GFN1-xTB (tight binding) gives Ga₇N₂P₃As₂ (Imm2) (remark: without LO-TO splitting) a highest zone-center phonon frequency of 386 cm⁻¹.

PET-OMAD-S (machine-learned potential) gives hexagonal LiZnSb (P6₃mc) (remark: without LO-TO splitting) a highest zone-center phonon frequency of 252 cm⁻¹.

SevenNet-0 (machine-learned potential) gives ScAlO₃ (Imma) (remark: without LO-TO splitting) a highest zone-center phonon frequency of 752 cm⁻¹.

In the lab, CO2 (alpha-CO2 (cubic), Pa-3) shows a highest zone-centre phonon of 2344 cm⁻¹ (film, 65 K, infrared transmission spectroscopy). PET-OMat-S (machine-learned potential) gives CO₂ (P6₂22) (remark: without LO-TO splitting) a highest zone-center phonon frequency of 1209 cm⁻¹.

MACE-MPA-0 (machine-learned potential) predicts that Pb₃SnRu₂O₉ (P4/mmm) (remark: without LO-TO splitting) has a highest zone-center phonon frequency of 705 cm⁻¹.

DFT (PBE) gives Si₂CGe (P-4m2) (+2% biaxial strain in the (001) plane, other dimensions held) (remark: without LO-TO splitting) a highest zone-center phonon frequency of 582 cm⁻¹.

MACE-MPA-0 (machine-learned potential) gives a 2D sheet of MoS₂ (+1% uniaxial strain along a shortest lattice vector, other dimensions held) (remark: without LO-TO splitting) a highest zone-center phonon frequency of 444 cm⁻¹.

PET-OMat-S+D3(BJ) (machine-learned potential) gives Na2MgSe2 (Ibam) (remark: without LO-TO splitting) a highest zone-center phonon frequency of 367 cm⁻¹.